Calculated properties

[HSE06] indite (FeIn2S4), uniaxial strain ∥ [001]: +3.6%, transverse dimensions constant: total magnetic moment per atom = 0.57 μ_B/atom
[PBEsol] AuCuSn8 in No. 21, uniaxial strain ∥ [100]: +1%: calculated energy band gap = 0.00 eV
[r²SCAN] AuPb2Sn2 in Ccc2, +2% biaxial strain in the (001) plane: distance from Au to its farthest first-shell neighbor = 3.036 angstrom, strain along the (001) plane normal = -2.851 %
[rev-vdW-DF2] WMoTe4 in P-6m2: electron band mass = 0.46 m_0
[PBEsol] ScPb2NbO6 in No. 25: atomic volume = 13.6 Å^3/atom
[LDA] L12 AuTi3: DOS within ~0.2 eV of E_F = 1.588 states/eV per atom
[PBE] MgZn5O6 in P-4m2: harmonic mean of the directional hole effective masses = 0.574 m_0
[HSE06] ZnSiCl6 in No. 148: calculated energy band gap = 3.70 eV
[PBEsol] LaAg3Si2 in P6/mmm: a-axis lattice constant = 5.711 angstrom, lattice parameter c = 4.045 angstrom, mass density = 7.538 g/cm³, mean nearest-neighbor separation = 2.724 angstrom
[PBEsol] Ge3C5 in No. 215: bulk modulus = 222 GPa
[r²SCAN] KScHf2O6 in No. 123: ΔH_f = -3.30 eV atom⁻¹
[PBE+U] LiMnF5 in No. 15: a-axis lattice constant = 7.656 angstrom, lattice parameter b = 7.929 angstrom, lattice parameter c = 7.330 angstrom, interaxial angle β in the conventional cell = 120.1 °
[MACE-MPA-0 (machine-learned potential)] La2YAl3O9 in No. 164: ΔH_f = -3.42 eV atom⁻¹
[MACE-MPA-0 (machine-learned potential)] ordered InP0.25Sb0.75 in No. 25: lowest optical phonon frequency at Γ (imaginary shown as negative) = 39.44 1/cm
[GW (G₀W₀@PBE)] 2H-MoTe2 in P63/mmc: calculated energy band gap = 1.05 eV [expt.: band gap 1.0 eV (single crystal, resistivity versus temperature)]
[SevenNet-l3i5 (machine-learned potential)] RuWCN in P63mc: ΔH_f = 0.24 eV atom⁻¹
[r²SCAN+D3(BJ)-ATM] ordered InP0.25As0.75 in No. 35: harmonic mean of the directional hole effective masses = 0.069 m_0
[LDA] SnO, sheet: electron affinity = 2.74 eV
[PBEsol] Rb2Ca2AsSb in No. 99, +1.5% biaxial strain parallel to (001): strain energy = 1.655 meV per atom, average in-plane stress (tensile positive) = 0.496 GPa
[LDA] Bi, sheet (remark: doubtful: the k-points may have missed a band edge, or a crossing of bands): electron affinity = 3.80 eV
[WC] VTiCN in No. 160, uniaxial strain ∥ [0001]: +1.2%: DOS within ~0.2 eV of E_F = 0.425 states/eV per atom, Fermi velocity averaged over the Fermi surface = 4.179 10⁵ m/s
[LDA] ordered AlP0.4As0.6 in No. 160: atomic volume = 21.4 Å^3/atom
[Stillinger-Weber (force field)] Zn2CdTe3 in Cmc21: bulk modulus = 49 GPa
[PBE] Ta5NbC6 in Cmmm: mass density = 13.20 g/cm³, mean nearest-neighbor separation = 2.226 angstrom, a-axis lattice constant = 4.478 angstrom, lattice parameter b = 13.42 angstrom, lattice parameter c = 4.480 angstrom, average Nb-site bond length (6 nearest neighbors) = 2.247 angstrom
[PBE] zincblende GaAs in No. 216: calculated energy band gap = 0.49 eV [expt.: band gap 1.43 eV (sphalerite, at Γ)]
[AM05] Sc5GaN6 in No. 187: electron band mass = 0.51 m_0
[PBEsol] EuSrAsI in R3m, +4.5% shear strain between [1-100] and [0001]: calculated energy band gap = 0.00 eV
[RPBE] hexagonal GaN: ΔH_f = -0.51 eV atom⁻¹ [expt.: formation enthalpy -130 kJ/mol (a quantity whose measured values have been debated)]
[SevenNet-0 (machine-learned potential)] TiTaAl4 in No. 74: atomic volume = 16.1 Å^3/atom
[PBE] TiSiO4 in No. 20, using the GeSiO4 cell parameters: electron band mass = 2.86 m_0
[PBEsol] β-Si3N4, uniaxial strain ∥ [11-20]: +3.6%: atomic volume = 10.6 Å^3/atom [expt.: unstrained Si3N4 (P63/m): volume 10.39 Å³/atom (150 K, diffraction)]
[r²SCAN] In2TeSe in P-6m2, +1.5% biaxial strain in the (0001) plane (remark: doubtful: the gap is so narrow that the bands may be crossed or inverted): calculated E_g^dir = 0.144 eV